antifluorite disodium selenide, geometry from r2SCAN plus rVV10 nonlocal correlation
functional: QSGW with the vertex
calculated band gap: 4.56 eV

1T-ZrS2 in P-3m1, on the r2SCAN+rVV10 structure
functional: G₀W₀@r2SCAN, plus r2SCAN's shift by spin-orbit coupling
calculated least direct gap: 2.60 eV

BaV$_2$O$_5$(SeO$_3$) in Pnma
functional: GGA-PBEsol
lattice constant a: 13.944 Å
lattice constant b: 5.352 Å
lattice constant c: 8.962 Å
measured: a = 13.929, b = 5.379, c = 8.985 Å (296 K, diffraction, on the paper's own axes)

α′-digallium trisulfide in Cc
functional: BLYP
volume: 24.6 Å³/atom
measured: volume 21.34 Å³/atom (294 K, diffraction)

ferroelectric lithium metaniobate
functional: HSEsol
calculated least direct gap: 5.13 eV
measured: smallest direct gap 4.12 eV (optical absorption)

fluorite-type barium difluoride
functional: MS2
elastic constant C33: 92.5 GPa
elastic constant C44: 25.6 GPa
elastic constant C66: 25.6 GPa
measured: C44 25.68 GPa (single crystal, 298 K)

B19 TiPt in Pmma
functional: vdW-DF-cx
net moment: 0.00 μB/atom

YFe3 in R-3m
functional: LDA
spin moment of Y: 0.16 μB
spin moment of Fe: 1.71 μB
measured: ordered moment 1.77 μB (polycrystal, for Fe, 2 K, mean over Fe sites)

spherocobaltite (cobaltous carbonate)
functional: RPBE
bulk modulus: 98 GPa
measured: bulk modulus 125 GPa

trinickel diborate kotoite
functional: B3LYP
volume: 9.4 Å³/atom
measured: volume 9.07 Å³/atom (diffraction)

orthorhombic LaScO3 in Pnma
functional: LDA
calculated band gap: 3.90 eV
measured: band gap 6.0 eV (onset of optical conductivity)

yttrium vanadate in I4$_1$/amd
functional: HSE
highest phonon at Γ with LO-TO splitting: 991 cm⁻¹

γ-tritin tetranitride
functional: r2SCAN+D4
volume: 13.1 Å³/atom

dipotassium magnesium dicarbonate in R$\bar{3}$m
functional: r2SCANh
volume: 11.9 Å³/atom

rutile cobaltous fluoride
functional: r2SCAN0
isotropic shear modulus: 32.3 GPa
isotropic Young's modulus: 89.0 GPa
isotropic Poisson's ratio: 0.377
elastic constant C11: 128 GPa
elastic constant C12: 119 GPa
elastic constant C13: 97.0 GPa
measured: shear modulus 37.71 GPa (rutile, 298 K, Hill average from single-crystal elastic constants, ultrasonic pulse), Poisson's ratio 0.347 (rutile, 298 K, Hill average from single-crystal elastic constants, ultrasonic pulse)

α-anhydrous beryllium sulfate
functional: PBE0
calculated least direct gap: 9.99 eV